Compound	Symmetry	Case	Theory	Remark	Result	experimental value
CuAu-ordered GaAlAs2	P-4m2	-3.6% uniaxial strain along [001], other dimensions held	PBE+D3(BJ)	-	E_strain 10.16 meV per atom; axial stress under uniaxial loading (tensile positive) -3.976 GPa	-
LiNi2Si	Fm-3m	-	LDA	-	cell volume per atom 10.0 Å3/atom	-
CaF2	Fm-3m	+3% biaxial strain in the (001) plane	GGA-PBEsol	without LO-TO splitting	highest Γ-point phonon frequency 326 cm^-1	unstrained CaF2 (fluorite, Fm-3m): highest zone-centre phonon = 320 cm⁻¹ (Raman spectroscopy)
tetragonal HfTa3C4	P4/mmm, #123	-	r²SCAN	-	C33 651.5 GPa; C44 192.9 GPa; VRH Poisson's ratio 0.215; polycrystalline longitudinal sound velocity 6.575 km/s; transverse elastic wave velocity in the polycrystal 3.962 km/s; Debye characteristic temperature from elastic data 579.4 K	-
Pb	Fm-3m	at 1 GPa	PET-OMAD-S (machine-learned potential)	-	compression modulus 44 GPa	Pb (Fm-3m) at ambient pressure: bulk modulus = 41 GPa (approximate)
tetragonal ZrO2	-	+2% uniaxial strain parallel to [110]	GGA-PBEsol	-	lowest zone-center optical phonon frequency (negative if imaginary) 93.12 cm^-1; average lattice thermal conductivity at 300 K 4.457 W/mK; κph(300 K) perpendicular to the c axis 4.902 W/mK; c-axis phonon thermal conductivity κph at T = 300 K 3.566 W/mK; Tr(κL)/3 at 300 K with zero isotopic mass variance 4.468 W/mK	unstrained ZrO2 (P42/nmc): thermal conductivity = 2.3 W/(m K) (TZP ceramic); unstrained ZrO2 (tetragonal (Y-TZP), P42/nmc): thermal conductivity = 3 W/(m K) (ceramic, yttria-stabilised)
trigonal GaAl2PAs2	P3m1, #156	-	HSE06@PBE	-	computed Eg (direct) 2.200 eV	-
zinc-blende Si0.5Ge0.5	-	under an applied pressure of 1.5 GPa	PBE0	-	computed Eg (direct) 3.280 eV	-